* monoclinic PbZn2HgSe2Te2 [#8]: r2SCAN (remark: without LO-TO splitting) highest Γ-point phonon frequency 208 cm-1
* orthorhombic Ca2PF [#59], +1% biaxial strain in the (001) plane: PBEsol (remark: without LO-TO splitting) highest Γ-point phonon frequency 333 cm-1
* orthorhombic InBiO4 [#65], -0.75% biaxial strain in the (001) plane: r2SCAN (remark: without LO-TO splitting) highest Γ-point phonon frequency 690 cm-1
* tetragonal potassium selenate (K2SeO4) [#139]: MACE-MPA-0 (machine-learned potential) (remark: without LO-TO splitting) highest Γ-point phonon frequency 621 cm-1
* tetragonal ZrWGe2Si2 [#99]: PBEsol (remark: without LO-TO splitting) highest Γ-point phonon frequency 356 cm-1
* ilmenite lithium niobate, +3% shear strain between [1-100] and [11-20]: r2SCAN (remark: without LO-TO splitting) highest Γ-point phonon frequency 790 cm-1; vs experiment: unstrained LiNbO3 (R-3): highest zone-centre phonon 738 cm⁻¹ (powder, Raman scattering)
* hexagonal Y3CuAl3Sn2 [#189]: PBEsol (remark: without LO-TO splitting) highest Γ-point phonon frequency 301 cm-1
* monoclinic SrCu2Sn2 [#12], +1% uniaxial strain along [001]: r2SCAN (remark: without LO-TO splitting) highest Γ-point phonon frequency 202 cm-1
* L1₂-ordered Pt3Ag: optB86b-vdW (remark: without LO-TO splitting) highest Γ-point phonon frequency 200 cm-1
* orthorhombic GeAsSe [#52], -1.5% biaxial strain in the (001) plane: PET-MAD-S 1.6+D3(BJ) (machine-learned potential) (remark: without LO-TO splitting) highest Γ-point phonon frequency 320 cm-1
* InAl2BAs4 [Amm2]: PBEsol (remark: without LO-TO splitting) highest Γ-point phonon frequency 525 cm-1
* rhombohedral Ti2RhN [#166]: PET-OMat-S (machine-learned potential) (remark: without LO-TO splitting) highest Γ-point phonon frequency 584 cm-1
* orthorhombic HfTa2NbC4 [#47]: PET-OMAD-S (machine-learned potential) (remark: without LO-TO splitting) highest Γ-point phonon frequency 658 cm-1
* tetragonal CuAl2AsS2 [#119]: HSE06 (remark: without LO-TO splitting) highest Γ-point phonon frequency 461 cm-1
* trigonal ScKTe2 [#164]: r2SCAN (remark: without LO-TO splitting) highest Γ-point phonon frequency 246 cm-1
* TiZrSnS6 [Cm], +1.6% biaxial strain in the (001) plane, other dimensions held: rVV10 (remark: without LO-TO splitting) highest Γ-point phonon frequency 339 cm-1
* cubic Ag3Pd [#221], on the lattice of Ag3Cu: rev-vdW-DF2 (remark: without LO-TO splitting) highest Γ-point phonon frequency 203 cm-1
* rhombohedral CsKBrI [#160], +2% uniaxial strain along [0001]: r2SCAN (remark: without LO-TO splitting) highest Γ-point phonon frequency 113 cm-1
* trigonal tellurium (Te) [#152], +4.5% shear strain between [0001] and [1-100]: optB88-vdW (remark: without LO-TO splitting) highest Γ-point phonon frequency 130 cm-1; vs experiment: unstrained Te (trigonal, P3121): highest zone-centre phonon 140 cm⁻¹ (300 K, Raman scattering)
* rhombohedral Sr2BiSbO6 [#148]: r2SCAN (remark: without LO-TO splitting) highest Γ-point phonon frequency 684 cm-1
* tetragonal NaCuHgSnSe4 [#82]: PET-MAD-S 1.6 (machine-learned potential) (remark: without LO-TO splitting) highest Γ-point phonon frequency 230 cm-1
* rhombohedral niobium monoxide (NbO) [#166]: PBEsol (remark: without LO-TO splitting) highest Γ-point phonon frequency 393 cm-1
* hexagonal Ti2S [#194]: GFN1-xTB (tight binding) (remark: without LO-TO splitting) highest Γ-point phonon frequency 312 cm-1
* hexagonal Si5C [#187], -3% uniaxial strain along [1-100], other dimensions held: PET-OMAD-S (machine-learned potential) (remark: without LO-TO splitting) highest Γ-point phonon frequency 734 cm-1
* rhombohedral MgAl2TiO6 [#146], -3.6% uniaxial strain along [0001], other dimensions held: r2SCAN (remark: without LO-TO splitting) highest Γ-point phonon frequency 761 cm-1
* tetragonal Ti2NiAu [#99], +1.2% biaxial strain in the (100) plane: MACE-MPA-0 (machine-learned potential) (remark: without LO-TO splitting) highest Γ-point phonon frequency 282 cm-1
* rhombohedral TiVMo2O6 [#146]: PET-OMat-S (machine-learned potential) (remark: without LO-TO splitting) highest Γ-point phonon frequency 616 cm-1
* Cd5HgS5Se [P3m1]: r2SCAN (remark: without LO-TO splitting) highest Γ-point phonon frequency 292 cm-1
* cubic LiLuNiSn [#216], +1% biaxial strain in the (001) plane: LDA (remark: without LO-TO splitting) highest Γ-point phonon frequency 387 cm-1
* monoclinic V2Au [#12], -0.8% uniaxial strain along [001]: r2SCAN (remark: without LO-TO splitting) highest Γ-point phonon frequency 307 cm-1
* V2N [Pnnm]: PET-OMat-S (machine-learned potential) (remark: without LO-TO splitting) highest Γ-point phonon frequency 658 cm-1
* trigonal Ru2CuAl3 [#156]: PET-MAD-S 1.6 (machine-learned potential) (remark: without LO-TO splitting) highest Γ-point phonon frequency 382 cm-1